Computed values

Calculations on GaInCuAuTe4 [I-4, #82] with vdW-DF-cx yield a mean atomic volume of 30.8 Å³ per atom.

With PBEsol, we obtain for Sn2AsSe [R-3m, #166] a density of states within about 0.2 eV of the Fermi energy of 0.557 states/eV per atom, a mean Fermi velocity ⟨vF⟩ of 6.846 10⁵ m/s, an unscreened plasma energy averaged over polarisation directions of 6.425 eV, a Drude plasma frequency for light polarized in the basal plane of 6.585 eV, a ħω_p,c of 6.091 eV and an orientation-averaged ρλ product of 10.24 10⁻¹⁶ Ω m².

With r2SCAN+rVV10, we obtain for La2BiSb [P4/mmm] a density of states within about 0.2 eV of the Fermi energy of 0.080 states/eV per atom.

Calculations on Ti2Si [Immm, #71] (in the unit cell of Ti2Ga) with PBEsol+SOC yield a density of states within about 0.2 eV of the Fermi energy of 0.805 states/eV per atom and a mean Fermi velocity ⟨vF⟩ of 3.093 10⁵ m/s.

With PET-OMAD-S (machine-learned potential), we obtain for Ga4Rh3Ru [P4/mmm, #123] a lowest optical phonon frequency at Γ (imaginary shown as negative) of 72.76 1/cm.

With r2SCAN, we obtain for hafnium indium carbide (Hf2InC) [R3m, #160] an electron-phonon resistivity at 300 K of 12.5 μΩ·cm. In experiments on Hf2InC (P63/mmc), the resistivity is 20 μΩ cm (polycrystal, 295 K).

Calculations on Sc3S2 [R-3m] (+6.75% shear strain between [11-20] and [0001]) with r2SCAN+rVV10 yield a density of states within about 0.2 eV of the Fermi energy of 0.865 states/eV per atom.

With PBEsol, we obtain for lithium triniobate (LiNb3O8) [Cm, #8] (at 8 GPa) (remark: without LO-TO splitting) a highest Γ-point phonon frequency of 986 1/cm.

With r2SCAN, we obtain for kotulskite (PdTe) [P63/mmc] (-2.25% uniaxial strain along [0001]) (remark: without LO-TO splitting) a highest Γ-point phonon frequency of 188 1/cm.

With PET-OMat-S (machine-learned potential), we obtain for Al3PAs2 [Imm2, #44] a mean atomic volume of 22.6 Å³ per atom.

With GAM, we obtain for Y2LuLaO6 [Pm, #6] a low-frequency dielectric constant of 27.3.

With HSE06, we obtain for TiMoN [P4/nmm] a mean atomic volume of 11.6 Å³ per atom.

With MACE-MPA-0 (machine-learned potential), we obtain for CuLaSr [Cmcm, #63] (remark: doubtful: it relaxed to a cell whose proportions differ from the given one's by over 8%) a mean atomic volume of 34.3 Å³ per atom.

Calculations on Al3In4As2P5 [R3m, #160] with PBEsol yield an electron effective mass m* of 0.08 mₑ.

Calculations on 3C-SiC [F-43m] (+1.5% biaxial strain in the (111) plane) with LDA yield a calculated VBM–CBM gap of 1.27 eV. Experiment gives unstrained SiC (β (cubic, diamond-type), F-43m) a band gap of 2.2 eV.

With PBEsol, we obtain for Zn3SSeTe [Cm, #8] a mean atomic volume of 22.9 Å³ per atom.